DFT results

When Zn10SSe8Te (Cm) (under biaxial strain of -2% in the (001) plane) is calculated with PET-MAD-S 1.6 (machine-learned potential), the strain energy per atom is 6.945 meV per atom and the mean in-plane stress σ_∥ (positive = tensile) is -2.463 GPa.
We ran SevenNet-l3i5 (machine-learned potential) on copper indium disulfide (P63/mmc) and found that its shear modulus (VRH average) is 12.73 GPa, its VRH-averaged elastic modulus E is 35.39 GPa, its C11 is 61.10 GPa, its C12 is 29.55 GPa, its C13 is 45.59 GPa and its C33 is 198.3 GPa.
When HfNF (F-43m) (-3.6% strain along the [111] axis, no transverse cell relaxation) is calculated with DFT (PBEsol), the low-frequency dielectric constant is 26.
We ran PET-OMAD-S (machine-learned potential) on Ba3Zr2S4Te3 (I4mm) and found that its cell volume per atom is 31 A^3/atom.
When CaCu5-type SrCu5 (P6/mmm) is calculated with LDA (VWN), the mean density of states in a window of roughly ±0.2 eV centred on E_F is 0.489 states/eV per atom.
We ran rev-vdW-DF2 on 2H-WSSe (under biaxial strain of +2% in the (0001) plane) and found that its lowest zone-centre optic mode frequency (negative when imaginary) is 23.10 cm^-1.
We ran PET-OMAD-S (machine-learned potential) on layered perovskite Na2La2Ti3O10 (under biaxial strain of +4.5% in the (001) plane) and found that its cell volume per atom is 13 A^3/atom. Experimentally, unstrained Na2La2Ti3O10 (I4/mmm) has a volume of 12.36 Å³/atom (diffraction).
When LiAg2SbI6 (P4/m) is calculated with SevenNet-l3i5+D3(BJ) (machine-learned potential) (remark: without LO-TO splitting), the maximum zone-center phonon frequency (no LO-TO splitting) is 250 cm^-1.
We ran SevenNet-l3i5 (machine-learned potential) on Cu2TeSe (P-6m2) and found that its cell volume per atom is 23 A^3/atom.
When wurtzite indium mononitride (P63mc) is calculated with DFT-LDA, the crystallographic density D_x is 7.118 g/cm3, the mean nearest-neighbour (NN) spacing is 2.135 Å, the length of lattice vector a is 3.501 Å, the lattice constant c is 5.662 Å and the avg. NN distance at the N site (4 neighbors) is 2.137 Å. As measured, InN (P63mc) has a density of 6.916 g/cm³ (wurtzite, X-ray density) and a = 3.548 Å (wurtzite, 298 K).
When CaMg2Ni9 (R-3m) is calculated with DFT (PBE), the total magnetic moment per atom is 0.0 μB per atom.
We ran HSE06 hybrid DFT on rutile tin(IV) oxide (Pnnm starting model) (remark: doubtful: it includes the strain energy of another functional's geometry) and found that its relative energy (rutile phase = 0) is -0.06 meV per atom.